DFT results

According to PBEsol, In6MoO12 (R-3) has an electron effective mass of 0.26 m₀.
According to PET-MAD-S 1.6 (machine-learned potential), LiPbN (P4_2/mmc) (at 4.5 gigapascals) (remark: without LO-TO splitting) has a maximum zone-center phonon frequency (no LO-TO splitting) of 821 cm-1.
According to PBEsol, YCoTeSe (P3m1) has a DOS within ~0.2 eV of EF of 0.782 states/eV per atom and an average Fermi velocity of 2.890 10⁵ m/s.
At the PBE level, In3Al2GaO9 (P-3m1) (remark: doubtful) shows a DOS within ~0.4 eV of EF of 0.218 states/eV per atom.
At the PBE level, LiInTe2 (R3m) (remark: doubtful) shows a GH of 8.89 GPa, a VRH-averaged elastic modulus E of 23.37 GPa, a C11 of 41.19 GPa, a C12 of 21.58 GPa, a C13 of 10.12 GPa and a C33 of 29.81 GPa.
According to PBEsol, Ta2Nb2V2C5N (Pm) ((001)-plane biaxial strain: +1%) has a volume of 11.0 Å³/atom.
At the HSE06@PBE level, 1:2 ordered perovskite barium magnesium niobate shows a calculated E_gap of 4.69 eV.
At the PET-MAD-S 1.6 (machine-learned potential) level, ordered Ge2.5Si0.5C (R3m) ((0001) biaxial strain, ε∥ = +2%, ε⊥ = 0) shows a strain energy of 8.962 meV atom⁻¹ and an average in-plane normal stress (+ tensile, − compressive) of 4.170 GPa.
At the LDA level, GeBi3SbTe7 (P3m1) (remark: doubtful: the gap is so narrow that the bands may be inverted) shows a harmonic average of the effective mass of holes over crystal directions of 0.086 m₀.
According to PBEsol, ordered Ba0.5Sr0.5Hf0.5Zr0.5O3 (F-43m) has a calculated Eg (direct) of 3.368 eV.
At the optB88-vdW level, spinel CdY2S4 shows an enthalpy of formation of -1.95 eV per atom.
At the GFN1-xTB (tight binding) level, ordered W0.5Mo0.5SSe (Pm) ((001)-plane biaxial strain: -1.5%) (remark: doubtful: it relaxed to a cell whose proportions differ from the given one's by over 8%) shows a calculated E_gap of 1.38 eV. Measurements on W0.5Mo0.5SSe (alloy, P63/mmc) find an optical gap of 1.74 eV (nanostructure, UV-Vis absorbance).